Computed values

Calculations on AlIn2As3 (P6_3mc, No. 186) with evGW0@r2SCAN yield a computed smallest direct gap of 1.108 eV.

Calculations on SnScMg2 (P4/mmm, No. 123) (under 6 GPa pressure) with PET-OMAD-S (machine-learned potential) yield a lowest optical phonon at the zone centre (negative if imaginary) of 169.1 cm⁻¹.

With DFT (r2SCAN), we obtain for YNbS4 (C2/c) an electron effective mass of 0.43 m_e.

Calculations on SnMg2S3O (Cm, No. 8) (strained +5.4% in shear between [001] and [010]) with PET-OMAD-S (machine-learned potential) yield a lowest optical phonon at the zone centre (negative if imaginary) of 73.97 cm⁻¹.

Calculations on GaLuO3 (R32, No. 155) (at the lattice parameters of ScGaO3) with HSE06+BSE yield a refractive index at 589 nm with excitons of 2.069.

With DFT (r2SCAN), we obtain for InIrTiCa (F-43m, No. 216) an electron effective mass of 1.21 m_e.

With HSE06+D3(BJ), we obtain for P2Se (P2_1/m, No. 11) ((001) biaxial strain, ε = -1.5%) a computed band gap of 0.54 eV.

With r2SCAN+SOC, we obtain for Cu2Hf (P6/mmm, No. 191) ((0001) biaxial strain, ε = +1.5%) a volume of 15.0 Å³/atom.

With PET-OMat-S (machine-learned potential), we obtain for Cu2MgGeSe4 (I-42m, No. 121) (+1.5% [001] uniaxial strain) a lowest optical phonon at the zone centre (negative if imaginary) of 59.19 cm⁻¹.

With DFT-PBEsol, we obtain for BiHgLiF6 (P3, No. 143) a hole mass (harmonic mean over directions) of 1.830 m_e, a shear modulus (Hill average) of 27.16 GPa, a Young's modulus (Hill average) of 72.30 GPa, an elastic constant C11 of 95.09 GPa and an elastic constant C12 of 51.33 GPa.

With DFT (r2SCAN), we obtain for Ga3CuSc2 (P3m1, No. 156) a volume of 17.2 Å³/atom.

Calculations on Pd4S (tetrapalladium sulfide) (P-42_1c, No. 114) (+3.6% [100] uniaxial strain) with r2SCAN+SOC yield a density of states within about 0.2 eV of the Fermi level of 0.532 states/eV per atom, an energy relative to the unstrained cell of 7.648 meV/atom and a uniaxial stress, positive in tension of 4.594 GPa.

With r2SCAN+SOC, we obtain for Mo2Si3C5 (R3m, No. 160) a volume of 11.3 Å³/atom.

Calculations on K2PbF2Cl2 (I4/mmm) with AM05 (remark: doubtful: it includes the strain energy of another functional's geometry) yield a formation energy of -2.05 eV/atom.

With DFT (r2SCAN), we obtain for NbRh3 (Pm-3m) (+3% biaxial strain in the (110) plane) a density of states within about 0.2 eV of the Fermi level of 0.578 states/eV per atom, a mean Fermi velocity of 5.114 10⁵ m/s, an energy relative to the unstrained cell of 43.08 meV/atom and a mean in-plane stress, positive in tension of 15.07 GPa.

As measured, unstrained LaTaO4 (Cmc21) has a volume of 13.72 Å³/atom (diffraction). With PET-MAD-S 1.6 (machine-learned potential), we obtain for LaTaO4 (Cmc21) (+1.5% biaxial strain in the (100) plane) a volume of 13.9 Å³/atom.

Calculations on AuTa4C2As (P-6m2, No. 187) with DFT-PBEsol yield a lowest optical phonon at the zone centre (negative if imaginary) of 66.55 cm⁻¹, a resistivity from phonons at 300 K (in the basal plane) of 25.13 μΩ cm, a resistivity from phonons at 300 K (along c) of 57.33 μΩ cm, an electron-phonon coupling constant λ of 0.312 and an electrons' mean free path at 300 K of 7.467 nm.

Calculations on Mo2LaSi2C (P4/mmm, No. 123) (+2.4% [110] uniaxial strain) with DFT (LDA) yield a volume of 16.0 Å³/atom.

With hybrid DFT (HSE06), we obtain for Hg2AuCu (P4/mmm) (remark: doubtful: the cell and its end members may not have kept one structure) an energy of mixing from Au3Cu and Hg3Cu in the Pm-3m structure of -26.72 meV/atom.

With DFT (r2SCAN), we obtain for Al3Ir (P2/c, No. 13) a density of states within about 0.2 eV of the Fermi level of 0.270 states/eV per atom.

With DFT-PBEsol, we obtain for Y4AgIn (P4/mmm) a density of states within about 0.2 eV of the Fermi level of 1.304 states/eV per atom, a shear modulus (Hill average) of 28.86 GPa, a Young's modulus (Hill average) of 73.83 GPa, an elastic constant C11 of 81.78 GPa, an elastic constant C12 of 34.11 GPa and an elastic constant C13 of 48.25 GPa.

With DFT-PBEsol, we obtain for Pt2B (Pnnm, No. 58) a density of states within about 0.4 eV of the Fermi level of 0.314 states/eV per atom, a shear modulus (Hill average) of 64.02 GPa, a Young's modulus (Hill average) of 177.2 GPa, a highest zone-centre vibration of the computed cell of 601.9 cm⁻¹, a Poisson's ratio (Hill average) of 0.384 and a longitudinal speed of sound in a polycrystal of 4.439 km/s.

With r2SCAN+D3(BJ), we obtain for Te2P2Se (C2/m, No. 12) a lattice constant a of 6.599 Å, a lattice constant b of 3.806 Å, a lattice constant c of 9.899 Å, a density of 5.428 g/cm³, a mean distance to the nearest neighbour of 2.695 Å and a mean distance from P to its 6 nearest neighbours of 2.702 Å.

Calculations on SnLi2GeAs2 (P1, No. 1) with MACE-MPA-0 (machine-learned potential) yield a volume of 20.8 Å³/atom.

With r2SCAN+D3(BJ), we obtain for Bi2OS2 (P4/nmm, No. 129) (strained +6.75% in shear between [001] and [100]) (remark: without LO-TO splitting) a highest zone-center phonon of 486 cm-1.

With DFT-PBEsol, we obtain for Cu4Ti3Zr (P4mm, No. 99) (remark: doubtful) an electron-phonon coupling constant λ of 0.309.

With DFT-PBEsol, we obtain for HgIn4As4Se (R3m) (on the lattice of HgIn4As4S) a computed band gap of 0.00 eV.

With DFT (r2SCAN), we obtain for Zn3CdMgSe5 (R3m, No. 160) (remark: without LO-TO splitting) a highest zone-center phonon of 320 cm-1.

Calculations on Al4N2PAs (Pmm2) with DFT-PBEsol yield a density of states within about 0.4 eV of the Fermi level of 0.141 states/eV per atom and a highest zone-centre vibration of the computed cell of 575.0 cm⁻¹.

Calculations on MoNiAl2 (P4mm) with hybrid DFT (HSE06) yield a computed band gap of 0.00 eV.

Calculations on Al2GaAsN2 (P3m1, No. 156) with DFT (r2SCAN) yield a density of 4.338 g/cm³, a mean distance to the nearest neighbour of 2.039 Å, a lattice constant a of 3.177 Å, a lattice constant c of 19.84 Å and a mean distance from the N site to its 4 nearest neighbours of 1.926 Å.

With optPBE-vdW, we obtain for ZrMg2S4 (C2/m, No. 12) a hole mass (harmonic mean over directions) of 0.487 m_e.